Computed values

Calculations on CaPdH (110) in P4/mmm, no. 123 with r2SCAN yield a WF of 2.65 eV. Calculations on rock-salt cerium nitride (100) with PBE yield a WF of 1.78 eV. With PBE, we obtain for CsCl-type YCd (111) a WF of 3.30 eV. Calculations on ThRuAl (10-10) in P-62m, no. 189 with r2SCAN yield a WF of 2.94 eV. With r2SCAN+rVV10, we obtain for the (001) surface of CsIr2Pt2Ga4 in P4/mmm a WF of 1.59 eV. Calculations on LiNiN (11-20) in P-6m2, no. 187 (no spin) with r2SCAN+rVV10 yield a WF of 5.39 eV. With r2SCAN, we obtain for LiMgPd (001) in P4/nmm, no. 129 a WF of 2.85 eV. With r2SCAN, we obtain for RhPtGe (210) in Pnma, no. 62 a WF of 4.94 eV. With r2SCAN, we obtain for Li2Ac3Rh7 (0001) in R-3m, no. 166 (another cut) a WF of 2.04 eV. With PBE, we obtain for Y3InN (110) in Pm-3m, no. 221 a WF of 2.65 eV. Calculations on Sr2PdPt (110) in Fm-3m, no. 225 with PBE yield a WF of 2.86 eV. With r2SCAN+rVV10, we obtain for BaNi2Si2 (001) in Cmcm, no. 63 (no spin) a WF of 1.70 eV. Calculations on AcPt2Pb2 (112) in P4/nmm, no. 129 with r2SCAN yield a WF of 3.62 eV. Calculations on the (010) surface of BaRh in Cmcm with r2SCAN yield a WF of 2.12 eV. With r2SCAN, we obtain for the (010) surface of RhTaO4 in Cmmm a WF of 5.53 eV. With PBE, we obtain for YRe2 (0001) in P63/mmc, no. 194 a WF of 2.71 eV. With r2SCAN, we obtain for the (001) surface of Na2Ca2Ta3O10 in I4/mmm a WF of 2.14 eV. Calculations on LaTh2 (11-20) in P6/mmm, no. 191 with PBE yield a WF of 3.38 eV. Calculations on BeAlB (110) in F-43m, no. 216 with r2SCAN+rVV10 yield a WF of 4.47 eV. With r2SCAN, we obtain for the (0001) surface of PtTl in P6/mmm a WF of 3.79 eV. Calculations on CaRuIrSi2 (001) in I-4m2, no. 119 with r2SCAN yield a WF of 1.97 eV. With PBE, we obtain for NaCu2Se2 (001) in I4/mmm, no. 139 a WF of 3.23 eV. With PBE, we obtain for a (010) slab of tantalum monoboride (TaB) in Cmcm, no. 63 a WF of 4.21 eV. When TaB (Cmcm) is measured, the work function is 2.9 eV. Calculations on the (111) surface of La3C2N2 in C2/m with r2SCAN+rVV10 yield a WF of 1.83 eV. Calculations on RaIr2Si2 (001) in I4/mmm, no. 139 with r2SCAN yield a WF of 1.46 eV. With r2SCAN, we obtain for Au3P2 (11-20) in R-3m, no. 166 a WF of 5.25 eV. Calculations on body-centered cubic molybdenum (110) with PBE yield a WF of 4.54 eV. In experiments on it, the work function is 4.95 eV ((110) face). Calculations on Ac2ThN2 (0001) in P-3m1, no. 164 with r2SCAN yield a WF of 3.26 eV. With r2SCAN+rVV10, we obtain for MgNi2Sb (110) in Fm-3m, no. 225 (no spin) a WF of 4.17 eV. Calculations on the (10-11) surface of UB2 in P6/mmm with PBE yield a WF of 3.23 eV. Measurements on UB2 (P6/mmm) find a work function of 3.3 eV (extrapolated to 0 K from linear high-temperature dependence). Calculations on ThGa (001) in I41/amd, no. 141 with PBE yield a WF of 2.71 eV. Calculations on Hf2N2Te (0001) in P-3m1, no. 164 with r2SCAN+rVV10 yield a WF of 5.04 eV.